Simulation summary

Crystal  Case  Theory  Remark  Highest zone-center phonon frequency [cm-1]  expt.
r-boron nitride  +2% biaxial strain in the (0001) plane, other dimensions held  r²SCAN+rVV10  without LO-TO splitting  1256  unstrained BN (rhombohedral, ABC stacking, R3m): highest zone-centre phonon = 1366 cm⁻¹ (powder, Raman spectroscopy)